Experiment gives Zr3Cu4Si2 (P-62m) a volume of 15.55 Å³/atom (diffraction). We ran r²SCAN on Zr3Cu4Si2 (P-62m) and found that its atomic volume is 15.4 Å³ per atom.
When LaBN2 (No. 4) is calculated with r²SCAN, of the electrons alone, at long wavelengths, the RI is 2.512 and the birefringence Δn is 0.161.
When TiO(OH)2 (Amm2) is calculated with r²SCAN+D4, the atomic volume is 8.6 Å³ per atom.
We ran r²SCAN on CsSnO(BO3) (No. 189) and found that its formation enthalpy is -2.06 eV/atom.
Experiment gives LaCoGe (P4/nmm) a volume of 20.60 Å³/atom (diffraction). We ran GGA-PBEsol on lanthanum cobalt germanide (LaCoGe) (No. 129) and found that its atomic volume is 19.8 Å³ per atom.
When PbBiAsTe (Pmm2) is calculated with vdW-DF3-opt2, the formation enthalpy is -0.14 eV/atom.
When thallium strontium selenide (Tl2SrSe2) (No. 166) is calculated with r²SCAN+rVV10, the CBM effective mass is 0.47 mₑ.
We ran r²SCAN+rVV10 on rubidium thorium bromide (Rb2ThBr6) (No. 14) and found that its atomic volume is 37.2 Å³ per atom.
When aluminogermanate sodalite Na4Al3Ge3O12Cl is calculated with r²SCAN, for one domain at 0 K, the unsigned longitudinal piezoelectric modulus d in the c direction is 0.0 pC/N.
Measurements on BiSI (Pnma) find a formation enthalpy of -121.2 kJ/mol, or -0.4187 eV/atom (powder, 298 K, EMF with an ionic-liquid electrolyte). When BiSI (No. 156) is calculated with r²SCAN+rVV10, the formation enthalpy is -0.46 eV/atom.
When CuFeS2 (P-4m2) is calculated with r²SCAN+rVV10, the CBM effective mass is 1.54 mₑ.
We ran HSE on SbCN3 (R-3c) and found that its atomic volume is 9.5 Å³ per atom.
We ran PBEsol, for the best-conducting or the mean polarisation on zirconium indium carbide (Zr3InC) (No. 221) (wavelength: 450, thickness: 10) and found that its energy of the first plasmon for the polarisation of highest conductivity or averaged over polarisations is 16.01 eV.
We ran GGA-PBEsol on B20 RhGe and found that its phonon-limited (1/ρ)(dρ/dT) at T = 300 K is 0.36 % per K.
Measurements on PbWO4 (I41/a) find an optical gap of 4.3 eV (exciton peak from polarized reflectivity). When tetragonal PbWO4 is calculated with HSE, the calculated lowest direct bandgap is 4.44 eV.
When CaBe2N2 (I4/mcm) is calculated with r²SCAN, the calculated Kane energy at the minimum direct band gap is 0.00 eV.
We ran r²SCAN on Lu3Y2Ge3 (P63/mcm) and found that its formation enthalpy is -0.87 eV/atom.
In the lab, CsGeI3 (R3m) shows a volume of 42.79 Å³/atom (293 K, diffraction). When CsGeI3 (No. 36) is calculated with r²SCAN+rVV10, the atomic volume is 42.0 Å³ per atom.
When Sm2MoSiO8 (No. 82) is calculated with r²SCAN, the ε(0) is 15.2.
We ran r²SCAN+rVV10 on nickel bismuth bromide (NiBi6Br) (No. 12) (spin polarisation off) and found that its mass per unit volume is 9.28 g/cm^3, its cohesion energy is 2.80 eV/atom and its total DOS at the Fermi energy is 0.26 per eV per atom.
We ran LDA on cadmium aluminum bromide (CdAlBr4) (No. 147) and found that its mass per unit volume is 4.42 g/cm^3.
When 1T-RhTe2 (No. 164) is calculated with linear response in r²SCAN, the λ_ep is 0.86.
We ran r²SCAN+rVV10 on radium calcium germanide (RaCaGe) (No. 129) and found that its mass per unit volume is 5.35 g/cm^3, its energy above the convex hull of competing phases is -44 meV atom⁻¹ and its cohesion energy is 3.31 eV/atom.
We ran r²SCAN on thallium bismuth sulfide (TlBiS2) (No. 194) (remark: without LO-TO splitting) and found that its ω_max(Γ) is 248 cm^-1.
Experimentally, BaI2·H2O (Pnma) has a formation enthalpy of -219.7 kcal/mol for BaI2(H2O) (298 K). When BaI2·H2O (No. 62) is calculated with r²SCAN+rVV10, the formation enthalpy is -1.63 eV/atom.
When ScBe5 intermetallic (No. 191) is calculated with PBEsol with the coupling to phonons, the electronic heat capacity coefficient γ_el is 5.04 mJ/(mol K²).
We ran r²SCAN on La4O5Se (No. 164) and found that its atomic volume is 18.5 Å³ per atom.
When cesium beryllium vanadium oxide (CsBeVO4) (No. 216) is calculated with r²SCAN+rVV10, the magnetic moment per atom is 0.00 μ_B/atom.
When Ga5Si9As6 (No. 115) is calculated with r²SCAN, the atomic volume is 21.5 Å³ per atom.
When LiAlAs2O7 (No. 5) is calculated with r²SCAN+rVV10, the formation enthalpy is -2.03 eV/atom.
We ran rev-vdW-DF2 on yttrium bismuth telluride (YBiTe8) (No. 99) and found that its atomic volume is 31.5 Å³ per atom.
We ran a constant relaxation time in r²SCAN with spin-orbit coupling on thallium gallium arsenide (TlGaAs2) (No. 26) (temperature: 300, doping: 20) and found that its Seebeck coefficient at 300 K and an electron concentration of 10²⁰ cm⁻³ in the constant relaxation time approximation is -47 uV/K and its Seebeck coefficient at 300 K and a hole concentration of 10²⁰ cm⁻³ in the constant relaxation time approximation is 64 uV/K.